r²SCAN predicts that a (22-1)-oriented surface of Ti2Mn3Al intermetallic (C2/m, #12) has a surface energy of 1.98 J/m².

r²SCAN gives CrCoIrPdPtZn3 (P4/nmm, #129) (remark: the magnetic order is undecided) a largest atomic moment of 2.22 μB, a magnetisation of 0.00 T, a size of the spin polarisation at Fermi level of 0.00 % and a lead of parallel spins over the best other order of -1 meV per magnetic atom.

r²SCAN predicts that the zinc zirconium nitride ZnZrN (Pmma, #51) has a volume of 12.8 Å³ per atom.

r2SCAN+U predicts that RbFeSiO4 (P63, #173) has a net moment of 0.00 μB per atom.

r²SCAN predicts that ScMn5 intermetallic (Amm2, #38) has a volume of 16.5 Å³ per atom.

r²SCAN predicts that Pt3Zn5Sn2 intermetallic (P4/mmm, #123) has a volume of 17.0 Å³ per atom.

r²SCAN predicts that CaSeO4 (P2/c, #13) has a volume of 11.9 Å³ per atom.

r²SCAN predicts that CrHfN (P4/nmm) has a volume of 12.2 Å³ per atom.

r2SCAN+U gives TaMo2O6 (P42nm) a largest atomic moment of 1.69 μB and a magnetisation of 0.00 T.

r2SCAN+rVV10 gives the nickel antimonide NiSb2 (Pnnm, #58) (treated as non-magnetic) a volume of 20.9 Å³ per atom. In the lab, NiSb2 (Pnnm) shows a volume of 20.95 Å³/atom (diffraction).

r2SCAN+U gives the ruthenium vanadium oxide RuV2O6 (P21/c, #14) an energy of formation of -2.03 eV per atom.

r²SCAN predicts that ScZr3Fe3RuSn4 (Pm, #6) has a volume of 19.3 Å³ per atom.